DFT results

Q: What does DFT-PBEsol give for Ti2ZrNbSi4 (Pm)?
A: The mean atomic volume is 15 Å³ per atom.

Task: estimate the DFT-r2SCAN result for ZnMgO2 (P3m1) (-3% (10-10) biaxial strain).
Answer: mean atomic volume 9 Å³ per atom

Task: estimate the DFT-r2SCAN result for AlTi2Hf2N3 (P6_3/mmc) (-2% (0001) biaxial strain).
Answer: lattice strain perpendicular to the (0001) planes 1.354 %

Task: estimate the TPSS result for cubic strontium stannate (uniaxially strained by -2% along [111]).
Answer: mean atomic volume 14 Å³ per atom
In the lab, unstrained SrSnO3 (Pnma) shows a volume of 13.07 Å³/atom (diffraction).

Task: estimate the LDA+U result for CSiO4 (P2_1) (remark: doubtful).
Answer: hole conductivity effective mass (directional harmonic mean) 2.165 m_e

Task: estimate the DFT-r2SCAN result for CoMoGe (P-62m).
Answer: total magnetic moment per atom 0.6 μB/atom

Task: estimate the EAM (force field) result for Fe2Co3Ni3 (Fmmm) (-1.5% uniaxial strain along [010]).
Answer: strain-induced change in total energy 0.452 meV atom⁻¹ and tension-positive uniaxial stress -0.889 GPa

Task: estimate the DFT-PBEsol result for zinc-blende gallium nitride (F-43m) (uniaxially strained by +2.4% along [001]).
Answer: computed minimum direct band gap 1.397 eV
As measured, unstrained GaN (zincblende, F-43m) has a band gap of 3.3 eV (0 K).

Q: What does PBE+D3(BJ) give for ZnMgCl4 (P2/m) (cell parameters taken from CdZnCl4)?
A: The mean NN distance is 2.514 Å and the average distance from the Mg site to its 6 nearest neighbors is 2.535 Å.

Task: estimate the DFT (LDA) result for CuCo2GaO4 (C2/m).
Answer: a-axis length 11.72 Å, cell parameter along the b axis 2.773 Å, unit cell dimension c 4.820 Å, mass density 6.737 g/cm^3, mean NN distance 1.883 Å and ∠(a, c) of the conventional cell 97.43 °

Q: What does GFN1-xTB (tight binding) give for MoWS2Se2 (P-6m2) (-2.4% (0001) biaxial strain) (remark: doubtful: it relaxed to a cell whose proportions differ from the given one's by over 8%; without LO-TO splitting)?
A: The top zone-centre optical mode is 452 cm⁻¹.

Q: What does DFT (LDA) give for Pb4AuRh (I422)?
A: The mean atomic volume is 23 Å³ per atom.

Q: What does DFT-PBEsol give for SrBPF10 (P-62m)?
A: The mean atomic volume is 13 Å³ per atom.

Q: What does DFT-PBEsol give for an atomically thin sheet of manganese(II) chloride (MnCl2) (remark: not the ground state)?
A: The ionization potential is 6.1 eV.

Q: What does DFT-r2SCAN give for YIn2ScN4 (P3m1) (+1.5% (11-20) biaxial strain)?
A: The strain-induced change in total energy is 3.472 meV atom⁻¹ and the direction-averaged in-plane stress σ_ip (positive for tension) is 2.486 GPa.

Q: What does r²SCANh give for V2MgCdO7 (C2)?
A: The computed E_g is 3.9 eV.

Q: What does GFN1-xTB (tight binding) give for W4S5Se3 (Cm) (uniaxially strained by -0.5% along [001])?
A: The hole conductivity effective mass (directional harmonic mean) is 1.349 m_e.

Q: What does DFT-HSE06 give for CuLi2Sb (F-43m) (-1% (001) biaxial strain)?
A: The computed minimum direct band gap is 2.087 eV.

Q: What does DFT-HSE06 give for GeSi2 (P3m1)?
A: The computed E_g is 0.9 eV.

Task: estimate the DFT-PBEsol result for GeSiO4 (Cmmm) (uniaxially strained by +2% along [100]).
Answer: strain-induced change in total energy 4.692 meV atom⁻¹ and tension-positive uniaxial stress 9.015 GPa

Task: estimate the DFT (LDA) result for silicon (Si).
Answer: ν_H 0.234, estimated Vickers hardness (empirical correlation) 9.445 GPa, longitudinal wave velocity of the polycrystalline aggregate 8.732 km s⁻¹, isotropic aggregate V_S 5.147 km s⁻¹ and Debye characteristic temperature from elastic data 628.2 K
In experiments on it, the Poisson's ratio is 0.28 (cubic), the Vickers hardness is 12 GPa, the longitudinal speed of sound is 9 km/s (cubic), the transverse speed of sound is 5.5 km/s and the Debye temperature is 625 K (approximate value).

Task: estimate the DFT-PBEsol result for ZrSiC2 (P3m1).
Answer: electron effective mass 0.92 m_e

Q: What does DFT-r2SCAN give for Pd5Pt3Si8 (Pm) (+2.4% shear, axes [001] and [010])?
A: The mean NN distance is 2.427 Å, the minimum first-shell coordination distance d_min of Si is 2.414 Å and the d_max from Si to its first coordination shell is 2.873 Å.

Task: estimate the MACE-MPA-0 (machine-learned potential) result for Co2Fe3 (C2/m).
Answer: minimum optical phonon frequency ω_min at the Γ point (imaginary modes negative) 134.3 cm⁻¹